{"formula": "Sc2SiTe5Y3", "sg": "C2/m, monoclinic", "case": "-0.8% (010) biaxial strain", "xc": "HSE", "average DOS within approximately ±0.4 eV of the Fermi level [states/eV per atom]": 0.243, "energy difference ΔE with respect to the unstrained lattice [meV/atom]": 1.599, "mean in-plane stress σ_∥ (positive = tensile) [GPa]": -1.138}
{"formula": "Co3Ni3Ru", "sg": "R3m, rhombohedral", "case": "+2.25% (0001) biaxial strain", "xc": "mTASK", "magnetic moment per atom [μ_B/atom]": 1.33}
{"formula": "Ca2O6ScTa", "sg": "P4/mmm, tetragonal", "xc": "GGA-PBEsol", "V/N [A^3/atom]": 12.8}
{"formula": "fluorite-type AmO2", "case": "+0.75% (001) biaxial strain", "xc": "GGA-PBEsol", "V/N [A^3/atom]": 12.7, "experimental value": "unstrained AmO2 (Fm-3m): volume = 12.95 Å³/atom (diffraction)"}